DFT results

tantalum(IV) telluride (TaTe<sub>2</sub>), atomically thin sheet
functional: revPBE
frequency of the lowest Γ-point optical mode (negative values denote imaginary frequencies): 103.5 cm⁻¹

SnSi4Ge5 (I-4), +0.8% uniaxial strain along [001]
functional: GLLB-SC
conduction-band effective mass: 0.27 m_e

NiBi<sub>2</sub>Te<sub>4</sub>, atomically thin sheet
functional: vdW-DF
mean density of states in a window of roughly ±0.2 eV centred on E<sub>F</sub>: 0.718 states/eV per atom

KInClBr (Amm2)
functional: r2SCAN+rVV10
orientationally averaged effective hole mass (harmonic average): 0.405 m_e

NbWSSe3 (P3m1), +2% biaxial strain in the (0001) plane
functional: r2SCAN+D3(BJ)
mean atomic volume: 21.3 Å³ per atom

rhombohedral MgPbZn<sub>4</sub>S<sub>6</sub> (R3m, No. 160)
functional: DFT (PBE)
calculated E<sub>g</sub>: 0.71 eV

EuRu2C2 (Fddd)
functional: PBE+U
magnetic moment: 1.40 μ_B/atom

WMoTe4, sheet
functional: DFT (PBE)
cell parameter a: 3.568 Å
cell length b: 6.181 Å
avg. NN distance r<sub>NN</sub>: 2.744 Å
geometric thickness (center to center of the outermost atoms): 3.631 Å

monoclinic RhCoPt<sub>2</sub> (C2/m, No. 12), uniaxial strain ∥ [001]: +2%, transverse dimensions constant
functional: DFT (PBEsol)
magnetic moment: 0.77 μ_B/atom

CuMgO2 (#11)
functional: DFT (PBEsol)
mean atomic volume: 9.9 Å³ per atom

trigonal CdMn<sub>2</sub>Te<sub>3</sub> (P3m1, No. 156)
functional: r2SCAN meta-GGA
calculated E<sub>g</sub>: 0.00 eV

tetragonal niobium monoarsenide (NbAs) (I4<sub>1</sub>md, No. 109), +3.6% strain applied along the [001] axis
functional: SevenNet-l3i5 (machine-learned potential)
remark: without LO-TO splitting
highest Γ-point phonon frequency: 238 cm⁻¹
expt.: NbAs (I41md): highest zone-centre phonon = 268 cm⁻¹ (at room temperature, by Raman spectroscopy, on a single crystal)